L12 Pt3Sn (Pm-3m) by r²SCAN+rVV10 => formation energy -0.41 eV per atom [experimental value: formation enthalpy = -200 kJ/mol (give or take 0.022, at 298 K, by direct calorimetry)]
(10-11) Ba2RhIr3 surface (R-3m) by DFT (r2SCAN) => work function Φ 1.80 eV
RuVN (P3m1) by r²SCAN+rVV10 => formation energy -0.71 eV per atom
CdCl2 (C2/m) by r²SCAN+D4 => mean atomic volume 24.9 Å³/atom [experimental value: CdCl2 (R-3m): volume = 24.94 Å³/atom (diffraction)]